Calculated properties

an estimate of Ce³⁺'s light (r2SCAN+U ΔSCF and a learned potential's force constants) gives CaMgMo2O8 (C2/m) an estimated Ce³⁺ Stokes shift of 0.93 eV and an estimated PL linewidth of each Ce(III) doublet component at T = 300 K of 421 meV.

an estimate of Ce³⁺'s light (PBEsol ΔSCF and a learned potential's force constants) predicts that Ba2LuH3O2 (Cccm) has an estimated Ce³⁺ Stokes shift of 0.29 eV and an estimated PL linewidth of each Ce(III) doublet component at T = 300 K of 273 meV.

an estimate of Ce³⁺'s light (r2SCAN+U ΔSCF and a learned potential's force constants) gives CaMgW2O8 (P2_1/c) an estimated Ce³⁺ Stokes shift of 0.61 eV and an estimated PL linewidth of each Ce(III) doublet component at T = 300 K of 319 meV.

an estimate of Ce³⁺'s light (PBEsol ΔSCF and a learned potential's force constants) gives Gd3O(CO3)3(OH) (R3) an estimated Ce³⁺ Stokes shift of 0.67 eV and an estimated PL linewidth of each Ce(III) doublet component at T = 300 K of 333 meV.

an estimate of Ce³⁺'s light (r2SCAN+U ΔSCF and a learned potential's force constants) predicts that calcium thiosilicate (Ca2SiS4) (Pnma) has an estimated Ce³⁺ Stokes shift of 0.30 eV and an estimated PL linewidth of each Ce(III) doublet component at T = 300 K of 215 meV.

an estimate of Ce³⁺'s light (r2SCAN+U ΔSCF and a learned potential's force constants) predicts that CaAl2O4 (P21/m) has an estimated Ce³⁺ Stokes shift of 0.20 eV and an estimated PL linewidth of each Ce(III) doublet component at T = 300 K of 194 meV.

an estimate of Ce³⁺'s light (r2SCAN+U ΔSCF and a learned potential's force constants) predicts that Li4Ca3Si2N6 (C2/m) has an estimated Ce³⁺ Stokes shift of 0.31 eV and an estimated PL linewidth of each Ce(III) doublet component at T = 300 K of 235 meV.